According to hybrid DFT (HSE06), LiPdRhI6 (Fdd2) has a calculated minimum direct band gap of 1.21 eV.
According to r²SCAN+U+rVV10, MnRuCl6 (R3) has a calculated minimum direct band gap of 0.38 eV.
According to hybrid DFT (HSE06), PbBiO2I (lead bismuth oxyiodide) (P4/nmm) has a calculated minimum direct band gap of 0.57 eV and a density of 7.64 g/cm³.
At the hybrid DFT (HSE06) level, Ba2HgAs2 (Cmc21) shows a calculated minimum direct band gap of 0.64 eV.
According to r²SCANh, NaLiSe (Pnma) has a calculated minimum direct band gap of 3.82 eV, a density of 3.10 g/cm³ and an energy relative to competing phases of -12 meV per atom.
According to r²SCAN+rVV10, LiOH (lithium hydroxide) (P4/nmm) has a calculated minimum direct band gap of 4.89 eV.
According to hybrid DFT (HSE06), Na2PdSb2 (Cmcm) has a calculated minimum direct band gap of 0.61 eV.
At the HSE06+D3 level, 4H-cadmium iodide shows a calculated minimum direct band gap of 3.27 eV and a density of 5.93 g/cm³. In the lab, CdI2 (P63mc) shows a smallest direct gap of 3.8 eV (at an unstated temperature, by optical reflectivity, on a single crystal) and a density of 5.67 g/cm³.
According to hybrid DFT (HSE06), Cs2Hg3Te4 (P42/mcm) has a calculated minimum direct band gap of 0.87 eV.
At the hybrid DFT (HSE06) level, CsAg3Te2 (C2/m) shows a calculated minimum direct band gap of 1.08 eV.
According to hybrid DFT (HSE06), AgSiAs (R3m) has a calculated minimum direct band gap of 1.87 eV.
At the hybrid DFT (HSE06) level, Rb2AgP (Cmcm) shows a calculated minimum direct band gap of 1.81 eV, a density of 4.03 g/cm³ and an energy relative to competing phases of -33 meV per atom.
At the HSE06+D3 level, 2H-tin disulfide (P-3m1) shows a calculated minimum direct band gap of 2.84 eV, a density of 4.65 g/cm³ and an energy relative to competing phases of -82 meV per atom. Experiment gives SnS2 (P-3m1) a smallest direct gap of 2.88 eV (CdI2 type (C6), direct transition, optical absorption) and a density of 4.5 g/cm³ (288 to 298 K).
According to r²SCAN+U+rVV10, CaMn2O4 (Cmcm) has a calculated minimum direct band gap of 0.31 eV.
According to DFT (r2SCAN), LaIrSe3 (Pnma) has a calculated minimum direct band gap of 0.34 eV.
According to hybrid DFT (HSE06), PbZrF6 (Cmme) has a calculated minimum direct band gap of 6.57 eV.
According to hybrid DFT (HSE06), Tl2Si2S5 (I-4) has a calculated minimum direct band gap of 3.15 eV.
At the hybrid DFT (HSE06) level, CoTeI (P3m1) shows a calculated minimum direct band gap of 1.76 eV.
According to hybrid DFT (HSE06), TlAl(SO4)2 (thallium aluminum sulfate) (R-3m) has a calculated minimum direct band gap of 6.00 eV.
According to hybrid DFT (HSE06), Cs2Te (cesium telluride) (Fm-3m) has a calculated minimum direct band gap of 3.10 eV. Measurements on Cs2Te (Pnma) find a band gap of 3.3 eV.
According to hybrid DFT (HSE06), Cd(OH)2 (cadmium hydroxide) (Pmn21) has a calculated minimum direct band gap of 3.51 eV.
At the hybrid DFT (HSE06) level, ordered Ba0.5Sr0.5I2 (P4/mmm) shows a calculated minimum direct band gap of 3.96 eV.
At the hybrid DFT (HSE06) level, Pb2GaTaO6 (Fm-3m) shows a calculated minimum direct band gap of 3.81 eV.
At the hybrid DFT (HSE06) level, K2CuAlP2 (P42/m) shows a calculated minimum direct band gap of 2.67 eV, a density of 2.51 g/cm³ and an energy relative to competing phases of 21 meV per atom.
According to r²SCANh, LiCuS (Pnma) has a calculated minimum direct band gap of 2.13 eV and a density of 4.16 g/cm³.
At the hybrid DFT (HSE06) level, CoCN2 (cobalt carbodiimide) (P63/mmc) shows a calculated minimum direct band gap of 3.35 eV.
At the HSEsol level, RbBaTaS4 (Pnma) shows a calculated minimum direct band gap of 3.35 eV, a calculated band-gap energy (incl. SOC) of 3.32 eV, a density of 4.37 g/cm³ and an energy relative to competing phases of -18 meV per atom.
At the hybrid DFT (HSE06) level, K2Se2S (Cmc21) shows a calculated minimum direct band gap of 2.03 eV.
According to r²SCAN+D4, S3O4F6 (P1) has a calculated minimum direct band gap of 4.58 eV.
At the hybrid DFT (HSE06) level, Ba3(PO4)2 (barium orthophosphate) (R-3m) shows a calculated minimum direct band gap of 7.03 eV.
According to r²SCANh, ZnBeGe2N4 (P-4m2) has a calculated minimum direct band gap of 3.27 eV and a density of 5.64 g/cm³.
According to r²SCAN+rVV10, Si3O5(OH)2 (C2) has a calculated minimum direct band gap of 6.43 eV.